Simulation summary

compound & symmetry & system & theory & calculated band gap E$_g$ [eV] & experimental value \\
\hline
ZnMn$_4$S$_2$Te$_3$ & R3m & - & hybrid DFT (HSE06) & 1.04 & - \\
SiSbTe3 & R-3 & - & HSE06+D3(BJ) & 0.96 & band gap = 0.6 eV (powder, optical absorption edge) \\
Ca$_2$ZnGa & Fm$\bar{3}$m & - & hybrid DFT (HSE06) & 0.00 & - \\
In3NP2 & P3m1 & - & DFT (PBEsol) & 0.00 & - \\
Sn$_2$Pt$_2$S$_6$TeSe & Cm & - & r2SCAN+D3(BJ) & 0.89 & - \\
Bi$_3$SbS$_4$F$_4$ & Pm & - & HSE06+D3(BJ) & 2.36 & - \\
SnHfSi$_2$O$_8$ & P2/m & - & PBE0 & 4.52 & - \\
Rb$_2$HfIBr$_5$ & I4mm & applied [110]–[001] shear of +0.75% & DFT (PBEsol) & 2.61 & - \\
Ge3Sn6C & R3m & at 3 GPa & DFT (r2SCAN) & 0.00 & - \\
TaMoVCrC$_2$ & P4mm & under uniaxial strain of -1% in the [110] direction & LDA+SOC & 0.00 & - \\
BeZn$_4$S$_4$Te & R3m & - & hybrid DFT (HSE06) & 1.16 & - \\
Sr$_2$SnO$_4$ (strontium orthostannate) & P2$_1$/m & at p = 4 GPa & hybrid DFT (HSE06) & 4.25 & Sr2SnO4 (Cmce) at ambient pressure: optical gap = 4.6 eV (roughly, at an unstated temperature, by optical absorption) \\